L12 LuAl₃ by MACE-MPA-0 (machine-learned potential) => speed of sound (longitudinal, polycrystalline) 5.309 km/s, S-wave velocity of the polycrystalline material 3.272 km/s, θ_D^el 406.6 K
tetradymite-type Sb₂SeTe₂, under biaxial strain of +0.75% in the (0001) plane by PBE+D3(BJ) => lowest zone-center optical phonon frequency (negative if imaginary) 49.33 cm⁻¹
Li₂SnWO₆ [R3] by PET-OMat-S (machine-learned potential) => lowest zone-center optical phonon frequency (negative if imaginary) 140.0 cm⁻¹
vanadium difluoride [P4₂/mnm], under biaxial strain of -1% in the (001) plane by PBE => cell volume per atom 12.6 A^3/atom [observed: unstrained VF2 (P42/mnm): volume = 12.44 Å³/atom (diffraction)]